MgBeSi2P4 (space group I-4, tetragonal); PET-OMat-S (machine-learned potential); heat of formation: -0.37 eV/atom
MgZr2Mo (space group P4/mmm); DFT-PBEsol; heat of formation: -0.01 eV/atom
MgAg2F8 (space group I422, tetragonal); DFT-HSE06; heat of formation: -1.66 eV/atom
K2CuAgHf2Te6 (space group Amm2); GAM (remark: doubtful: it includes the strain energy of another functional's geometry); heat of formation: -0.39 eV/atom
Cd6STeSe4 (space group C2/m, monoclinic); DFT-PBEsol; heat of formation: -0.43 eV/atom
CsH3Cu2S2O10 (space group C2/m, monoclinic); DFT-r2SCAN; heat of formation: -1.32 eV/atom
K2Ga2S3Se (space group R3m); r²SCAN+D3(BJ); heat of formation: -0.71 eV/atom
CaZnSn4 (space group Immm); DFT-PBEsol; heat of formation: -0.24 eV/atom
Ti2Ru8Zn3InGa2 (space group I4/mmm, tetragonal); DFT (LDA) (remark: doubtful: it includes the strain energy of another functional's geometry); heat of formation: -0.20 eV/atom
WNi3 (space group Pmmn, orthorhombic); DFT-r2SCAN; heat of formation: -0.07 eV/atom
Cs2NaVI6 (space group P-3m1, trigonal); MS2 (remark: doubtful: it includes the strain energy of another functional's geometry); heat of formation: -1.31 eV/atom
HfTa5C3Ge3 (space group P3m1, trigonal); DFT-PBEsol; heat of formation: 0.16 eV/atom
Ca2Co3Au (space group R-3m, rhombohedral); DFT-PBEsol; heat of formation: -0.08 eV/atom
Sr4Al6O12Te (space group I-43m); MACE-MPA-0 (machine-learned potential); heat of formation: -3.11 eV/atom
Cu2InBSe4 (space group Aem2, orthorhombic); PET-OMat-S (machine-learned potential); heat of formation: -0.22 eV/atom
Ag2AsOF5 (space group Imm2, orthorhombic); DFT-HSE06; heat of formation: -1.60 eV/atom
CaMgAg2Au3 (space group C2, monoclinic); DFT (LDA) (remark: doubtful: it includes the strain energy of another functional's geometry); heat of formation: -0.47 eV/atom
ZrTe (space group P63mc, hexagonal); vdW-DF-cx; heat of formation: -0.33 eV/atom
Ti2Co3Al (space group Cmmm, orthorhombic); DFT-r2SCAN; heat of formation: -0.52 eV/atom
LaCoC2 (space group P4/nmm, tetragonal); DFT-r2SCAN; heat of formation: -0.14 eV/atom
NiPd3InSn (space group P3m1); DFT-r2SCAN; heat of formation: -0.36 eV/atom
RbNaIrF6 (space group P312, trigonal); DFT-PBEsol; heat of formation: -2.14 eV/atom
Nb2WCo5Ni4 (space group Pmm2, orthorhombic); SevenNet-l3i5 (machine-learned potential); heat of formation: -0.11 eV/atom
Sr2MgH6 (space group P-3m1, trigonal); RPA@r²SCAN (remark: doubtful: it includes the strain energy of another functional's geometry); heat of formation: -0.53 eV/atom
HfZr3O8 (space group P1, triclinic); DFT-PBEsol; heat of formation: -3.58 eV/atom
LaTlSeTe (space group R3m, rhombohedral); PET-OMat-S (machine-learned potential); heat of formation: -1.31 eV/atom
Ni2CuZn (space group Fm-3m, cubic); DFT (LDA) (remark: doubtful: it includes the strain energy of another functional's geometry); heat of formation: -0.13 eV/atom
A15 Nb3Sn; WC; heat of formation: -0.22 eV/atom [expt.: NbSn0.3333 (alloy, Pm-3n): formation enthalpy = -0.1678 eV/atom (298 K, Knudsen effusion mass spectrometry at high temperature)]
TaNi7 (space group Fm-3m, cubic); r²SCAN-L (remark: doubtful: it includes the strain energy of another functional's geometry); heat of formation: -0.09 eV/atom
YAu4Ag2 (space group I4/mmm, tetragonal); DFT-r2SCAN; heat of formation: -0.42 eV/atom
MgScSi6 (space group P4/mmm, tetragonal); DFT (LDA) (remark: doubtful: it includes the strain energy of another functional's geometry); heat of formation: -0.05 eV/atom
Pt2Au (space group Fd-3m, cubic); DFT-HSE06; heat of formation: 0.16 eV/atom